Compound; Symmetry; Theory; Refractive index at 589 nm for light polarized along a; Refractive index for 589 nm light polarised parallel to the b-axis; n (E ∥ c, λ = 589 nm); lab value
columbite-type Ta2MnO6; -; r2SCAN+U shifted to the HSE06 gap; 2.20; 2.15; 2.20; -
SbF3; No. 40; r2SCAN+rVV10 shifted to the HSE06 gap; 1.77; 1.70; 1.72; refractive index 1.615 (powder, at 589 nm, middle principal value, grain immersion in white light), refractive index 1.667 (at 589 nm, greatest principal value)